Simulation summary

According to r2SCAN, Ni$_{6}$ZnTi (No. 65) (using the ZrTiNi$_{6}$ cell parameters) has a magnetic moment of 0.23 μB/atom.
When AlAg (R-3m) is measured, the volume is 17.18 Å³/atom (diffraction). According to PBEsol, AlAg (No. 67) has a volume per atom of 16.2 A^3/atom.
At the PBEsol level, Pd2InSn (P4/mmm) shows a (ρλ)_ab of 10.63 10⁻¹⁶ Ω m², a (ρλ)_c of 12.67 10⁻¹⁶ Ω m², a Hill-averaged Poisson ratio of 0.400, a speed of sound (longitudinal, polycrystalline) of 3.977 km s⁻¹, a transverse elastic wave velocity in the polycrystal of 1.626 km s⁻¹ and a Debye temperature Θ$_{D}$ from the average sound velocity of 210.7 K.
At the PBEsol level, Ru$_{3}$Zr$_{2}$GeSi$_{3}$ (No. 38) shows a volume per atom of 15.2 A^3/atom.
According to rVV10, AsSeCl (No. 156) (biaxially strained by +1.5% in the (0001) plane) (remark: without LO-TO splitting) has a highest phonon wavenumber at q = 0 (without LO–TO splitting) of 251 1/cm.
At the SevenNet-l3i5 (machine-learned potential) level, YHfNi4Ga2 (P-6m2) shows a heat of formation of -0.58 eV/atom.
According to r2SCAN, Au5AgAl (P4/mmm) has a density ρ of 14.86 g cm⁻³, a mean nearest-neighbour (NN) spacing of 2.685 Å, a length of lattice vector a of 4.140 Å, a c lattice constant of 7.299 Å and a ⟨d$_{NN}$⟩ (Al site, 8-fold coordination) of 2.588 Å.
When GeSe (Pnma) is measured, the cohesive energy is 642 kJ/mol (heats of formation). At the AFQMC level, GeSe (No. 31) shows a cohesive energy per atom of 3.395 eV/atom.
At the DD-r2SCANH level, AgY$_{2}$NaSe$_{4}$ (No. 10) (pressure: 4 GPa) shows a calculated electronic band gap of 2.63 eV.
At the LDA (VWN) level, Ni$_{2}$V (No. 63) shows a density of states within about 0.4 eV of the Fermi energy of 1.025 states/eV per atom and a maximum site-projected spin moment of 0.000 μ_B.
At the HLE16 level, GaClBrI (No. 11) (remark: doubtful) shows a reciprocal of the direction-averaged inverse hole effective mass of 6.163 m₀.
According to LDA, PbZnAg$_{2}$S$_{2}$Te$_{2}$ (No. 42) has a volume per atom of 26.2 A^3/atom.
At the PBEsol level, InPd$_{2}$Pt (No. 123) shows a heat of formation of -0.42 eV/atom.
In the lab, MgIn3 (Pm-3m) shows a = 4.6 Å (L1_2 (AuCu3 type)). At the r2SCAN level, MgIn3 (Pm-3m) shows a density ρ of 6.299 g cm⁻³, a mean nearest-neighbour (NN) spacing of 3.251 Å, a length of lattice vector a of 4.598 Å and a ⟨d$_{NN}$⟩ (In site, 12-fold coordination) of 3.251 Å.
According to r2SCAN, CaBaOS (No. 186) has an effective mass of electrons of 0.38 m₀.
At the SG4 level, Mg$_{2}$Cd$_{3}$S$_{4}$Se (No. 160) shows a calculated electronic band gap of 1.11 eV.
According to r2SCAN, PtNi5 (P4/mmm) has a density ρ of 11.77 g cm⁻³, a mean nearest-neighbour (NN) spacing of 2.474 Å, a length of lattice vector a of 2.586 Å, a c lattice constant of 10.30 Å and a ⟨d$_{NN}$⟩ (Pt site, 12-fold coordination) of 2.612 Å.
According to LDA, Ca$_{4}$SSe$_{3}$ (No. 47) has a calculated min. direct gap of 1.914 eV.
According to MACE-MPA-0 (machine-learned potential), AgGeSb (No. 186) has a bulk modulus B$_{0}$ of 44 GPa.
At the PET-OMat-S (machine-learned potential) level, Hf2ZrMoC4 (Pmmm) shows a bulk modulus B$_{0}$ of 249 GPa.
According to r2SCAN+D3(BJ), AsCl$_{2}$Br (No. 1) has a heat of formation of -0.80 eV/atom.
According to AM05, GaZn$_{2}$Ti$_{3}$ (No. 123) (remark: doubtful: it includes the strain energy of another functional's geometry) has a heat of formation of -0.32 eV/atom.
According to PET-OMat-S (machine-learned potential), Mg$_{2}$SeS (No. 123) (1/1 SL) has a lattice thermal conductivity (κ$_{xx}$ + κ$_{yy}$ + κ$_{zz}$)/3 at room temperature of 6.406 W/mK, a lattice thermal conductivity perpendicular to the c axis at room temperature of 6.662 W/mK, a lattice thermal conductivity in the c direction at room temperature of 5.894 W/mK and a direction-averaged lattice contribution to the thermal conductivity at room temperature with every element isotopically pure of 6.526 W/mK.
At the HSE12s+SOC level, CaYZn2 (Fm-3m) shows a volume per atom of 24.2 A^3/atom.
At the r2SCAN level, Sn$_{3}$Ag$_{2}$ (No. 164) shows a calculated electronic band gap of 0.00 eV.
At the vdW-DF-C09 level, PdGeS$_{4}$ (No. 10) shows a volume per atom of 18.7 A^3/atom.
At the PBEsol level, chalcopyrite ZnSiAs$_{2}$ (No. 122) (pressure: 0.5 GPa) shows a volume per atom of 21.2 A^3/atom.
At the PBEsol level, RuWV$_{2}$ (No. 225) (pressure: 3 GPa) shows a density of states within about 0.2 eV of the Fermi energy of 0.568 states/eV per atom and an avg. Fermi velocity v$_{F}$ of 3.268 10⁵ m/s.
At the mBEEF level, NiTa (No. 129) (biaxially strained by +0.75% in the (001) plane) shows a density of states within about 0.2 eV of the Fermi energy of 0.537 states/eV per atom, an avg. Fermi velocity v$_{F}$ of 4.559 10⁵ m/s, a strain energy of 1.238 meV atom⁻¹ and an average in-plane stress (tensile positive) of 1.756 GPa.
At the PBE0 level, Al$_{3}$In$_{2}$P$_{5}$ (No. 119) (pressure: 2 GPa) shows a volume per atom of 21.9 A^3/atom.
According to TASK, TiRb$_{2}$Cl$_{4}$Br$_{2}$ (No. 87) (using the Rb$_{2}$ZrCl$_{4}$Br$_{2}$ cell parameters) has a calculated electronic band gap of 2.64 eV.
According to PBEsol, InPd$_{6}$Ti (No. 123) has a heat of formation of -0.60 eV/atom.